According to PET-OMat-S (machine-learned potential), intermetallic MoRhNi2 in P4/mmm has a bulk elastic modulus of 233 GPa.
According to r²SCAN+rVV10, CuFeBr2I2 in P1 (+2% biaxial strain in the (010) plane, other dimensions held) has a magnetic moment per atom of 0.00 μ_B/atom.
At the WC level, the cadmium lead sulfide Cd4PbS5 in R3m shows an electron effective mass m* of 0.23 mₑ.
At the BEEF-vdW level, the gallium bromide GaBr2 in P-3m1 shows a calculated energy band gap of 0.00 eV.
At the HSE12s level, ordered Na0.75Li0.25O in Amm2 shows a volume of 13.7 Å³/atom.
According to r2SCAN meta-GGA, the nickel germanide Ni7Ge in Fm-3m has a volume of 10.8 Å³/atom.
According to DFT-LDA, intermetallic Pd5SnPb in P4/mmm (+1% uniaxial strain along [001]) has a DOS within ~0.2 eV of E_F of 0.261 states/eV per atom.
At the MS-PBEl level, intermetallic CoPtRh3Al3 in P4mm shows a formation energy of -0.71 eV per atom.
According to HSE06+D3(BJ), 2H-TaS2 in P63/mmc has a volume of 18.0 Å³/atom. As measured, it has a volume of 19.18 Å³/atom (diffraction).
According to DFT (PBEsol), the platinum lead phosphide Pt5PbP in P4/mmm has a volume of 16.2 Å³/atom.
According to r²SCAN+SOC, the potassium neptunium telluride KNp2Te6 in Immm has a DOS within ~0.2 eV of E_F of 0.579 states/eV per atom and a maximum absolute site-resolved orbital moment m_orb of 1.463 Bohr magnetons.
At the r2SCAN meta-GGA level, intermetallic Pt3Ag7 in C2/m shows a smallest first-neighbour distance of platinum of 2.811 Å and a maximum distance from Pt to its first-shell neighbors of 2.886 Å.
At the DFT (PBEsol) level, Li2MnSnSe4 in I-4 (-1.5% biaxial strain in the (110) plane) shows a volume of 24.5 Å³/atom.
At the DFT-LDA level, As2S2Se in R-3m (on the lattice of Sc2S2Se) shows a directionally averaged hole effective mass (harmonic mean) of 0.217 mₑ.
At the r2SCAN meta-GGA level, Sn3Zn3Se4Te2 in P3m1 shows a formation energy of -0.40 eV per atom.
According to HSE06 hybrid DFT, Ca3Au2Zn2Sb4 in P-3m1 (+1.2% biaxial strain in the (0001) plane) has a calculated energy band gap of 0.00 eV.
According to r²SCAN+rVV10, intermetallic NbW2Mo4 in C2/m (at 8 GPa) has a DOS within ~0.2 eV of E_F of 0.444 states/eV per atom.
At the HSE06 hybrid DFT level, Cu2ZnSnS4 in I-4 (+2.4% biaxial strain in the (110) plane) shows a calculated minimum vertical band gap of 1.371 eV.
According to DFT (PBEsol), L10 PtFe (remark: not the ground state) has a volume of 13.3 Å³/atom. As measured, PtFe (P4/mmm) has a volume of 13.80 Å³/atom (diffraction).
At the optB88-vdW level, intermetallic La3Pd4Pb4 in Immm (remark: doubtful: it includes the strain energy of another functional's geometry) shows a formation energy of -0.52 eV per atom.
At the r2SCAN meta-GGA level, the iridium fluoride IrF4 in Fdd2 (+1% biaxial strain in the (100) plane) shows a unit cell dimension a of 9.151 Å, a lattice parameter b of 9.830 Å, a lattice constant c of 5.723 Å, a crystal density of 6.921 g/cm3, a mean nearest-neighbor separation of 1.927 Å and a smallest first-neighbour distance of iridium of 1.873 Å. Measurements on IrF4 (Fdd2) find a = 9.64 Å (296 K, X-ray powder diffraction, on the paper's own axes).
According to MACE-MPA-0 (machine-learned potential), Ta3PdNi2 in P4/mmm has a bulk elastic modulus of 199 GPa.
According to SOGGA11, the cesium uranium iodide Cs2UI6 in P-3m1 has a magnetic moment per atom of 0.22 μ_B/atom.
According to r²SCAN+D3(BJ)-ATM, the yttrium scandium oxide Y3ScO6 in R3 has an electron effective mass m* of 0.75 mₑ.